Calculated properties

Zn₂BeS₃ (space group P3m1), at a pressure of 1 GPa by GW (G0W0 from HSE06) => calculated minimum direct band gap 4.666 eV
Rb2SeCl4IBr (space group I4mm), -1.2% biaxial strain in the (110) plane by DFT-HSE06 => calculated minimum direct band gap 2.779 eV
Lu₄Ba₃O₉ (space group R3), -2.4% (10-10) biaxial strain by DFT-HSE06 => calculated minimum direct band gap 5.095 eV [observed: unstrained Lu4Ba3O9 (R3): band gap = 5.64 eV (powder, diffuse reflectance)]
AgRb₂AsF₆ (space group Fm-3m) by DFT-PBEsol => calculated minimum direct band gap 3.052 eV